We ran PET-OMat-S (machine-learned potential) on orthorhombic AgMg₃Nb₆ (space group Amm2) (at the lattice parameters of Nb₆AgHg₃) and found that its shear modulus (Hill average) is 39.12 GPa, its Young's modulus (Hill average) is 102.2 GPa, its Poisson's ratio (Hill average) is 0.307, its longitudinal speed of sound in a polycrystal is 4.705 km/s, its transverse speed of sound in a polycrystal is 2.485 km/s and its elastic Debye temperature is 308.1 K.
We ran GW (G0W0 from r2SCAN) on Pb2YSbO6 (space group Fm-3m) (on the lattice of Ba2YSbO6) and found that its theoretical band gap is 2.9 eV.
When monoclinic Hf₂Nb₃Te₄ (space group Cm) is calculated with DFT (r2SCAN), the density of states within about 0.2 eV of the Fermi level is 0.399 states/eV per atom.
We ran DFT (r2SCAN) on ZnPb4S2Se3 (space group I-4m2) and found that its mean electron mass is 0.63 m_e.
When tetragonal Ir₂LaSn₂ (space group I4/mmm) is calculated with rev-vdW-DF2, the energy of formation is -0.3 eV/atom.
We ran vdW-DF2 on HfPd6Sn (space group P4/mmm) and found that its theoretical band gap is 0.0 eV.
When FeCoPd4Ni10 (space group C2/m) (-1% uniaxial strain along [010]) is calculated with BEEF-vdW, the net moment is 0.7 μB/atom.
When MgZn3Se2Te2 (space group Cmm2) is calculated with PET-MAD-S 1.6 (machine-learned potential), the volume is 27 Å³/atom.
When monoclinic As₂GaIn₅Sb₄ (space group Cm) ((010) biaxial strain, ε = +0.5%) is calculated with DFT (r2SCAN), the lattice constant a is 19.56 Å, the lattice constant b is 4.476 Å, the lattice constant c is 9.028 Å, the density is 5.530 g/cm³, the mean distance to the nearest neighbour is 2.682 Å and the shortest distance from As to its first shell of neighbours is 2.501 Å.
When tetragonal Cu₃NbTi₄ (space group P4/mmm) is calculated with DFT (PBEsol), the net moment is 0.2 μB/atom.
When cubic Pb₃S₄Zn (space group P-43m) is calculated with DFT (r2SCAN), the volume is 31 Å³/atom.
When TiNb3B4 (space group Pmm2) is calculated with hybrid DFT (HSE06), the volume is 11 Å³/atom.
When rhombohedral Al₅As₅B₂P₂ (space group R3m) is calculated with SCAN, the hole mass (harmonic mean over directions) is 0.322 m_e.
When NiPt (space group Pmma) (at 6 GPa) is calculated with DFT (r2SCAN), the longest distance from Pt to its first shell of neighbours is 2.746 Å and the change in volume is -2.474 %.
We ran DFT (PBEsol) on trigonal Cd₂MgTe₃ (space group P3m1) and found that its volume is 34 Å³/atom.
We ran PET-OMAD-S+D3(BJ) (machine-learned potential) on triclinic C₈H₁₂S₄ (space group P-1) and found that its volume is 10 Å³/atom.
When orthorhombic Ni₄Si₄Y₃ (space group Immm) is calculated with DFT (PBE), the volume is 16 Å³/atom.
When tetragonal MnPd (space group P4/mmm) is calculated with rSCAN, the net moment is 0.0 μB/atom.
We ran DFT (r2SCAN) on tetragonal scheelite bismuth vanadate (space group I4₁/a) ([001] axis strained uniaxially by -2%) and found that its mean electron mass is 1.14 m_e.
We ran hybrid DFT (HSE06) on tetragonal GaIr₂Ti (space group I4/mmm) ([001] axis strained uniaxially by -3%) and found that its density of states within about 0.2 eV of the Fermi level is 0.190 states/eV per atom, its mean Fermi velocity is 8.726 10⁵ m/s, its energy relative to the unstrained cell is 12.19 meV/atom and its uniaxial stress, positive in tension is -9.096 GPa.
We ran LDA+U on monoclinic O₈SrTiV₂ (space group C2/m) and found that its theoretical band gap is 2.6 eV.
When orthorhombic As₃B₂In₂Sb (space group Fmm2) is calculated with hybrid DFT (HSE06) (remark: doubtful: it includes the strain energy of another functional's geometry), the energy of formation is 0.2 eV/atom.
When CuInTe2 (space group I-42d) is calculated with DFT (r2SCAN), the bulk modulus is 49 GPa. Measurements on CuInTe2 (I-42d) find a bulk modulus of 45 GPa (at room temperature).
We ran MACE-MPA-0 (machine-learned potential) on hexagonal CoIrTa (space group P6₃/mmc) (remark: without LO-TO splitting) and found that its top optical phonon is 233 cm-1.
When tetragonal N₅Ti₄W (space group I4/mmm) is calculated with MACE-MPA-0 (machine-learned potential), the shear modulus (Hill average) is 112.3 GPa, the Young's modulus (Hill average) is 296.0 GPa, the elastic constant C11 is 446.9 GPa, the elastic constant C12 is 269.1 GPa, the elastic constant C13 is 118.5 GPa and the elastic constant C33 is 527.0 GPa.
When orthorhombic Mg₂Pb₃S₃Se₂ (space group Imm2) (under 6 GPa pressure) is calculated with DFT (r2SCAN), the mean electron mass is 0.29 m_e.
When WC-type vanadium carbide is calculated with WC, the net moment is 0.3 μB/atom.
We ran DFT (PBEsol) on tetragonal Mn₃Pd₅Pt₂ (space group P4/mmm) and found that its net moment is 1.3 μB/atom.
When Ti8FeCo3In4 (space group P1) (at 4 GPa) is calculated with hybrid DFT (HSE06), the theoretical band gap is 0.0 eV.
When rhombohedral Mg₄PbSSe₄ (space group R3m) is calculated with DFT (PBEsol), the hole mass (harmonic mean over directions) is 0.550 m_e.
When reidite (zirconium silicate) (space group I4₁/a) is calculated with LAK, the hole mass (harmonic mean over directions) is 1.591 m_e.
We ran DFT (r2SCAN) on cubic MgPd₂Zn (space group Fm-3m) and found that its density of states within about 0.2 eV of the Fermi level is 0.408 states/eV per atom and its mean Fermi velocity is 7.416 10⁵ m/s.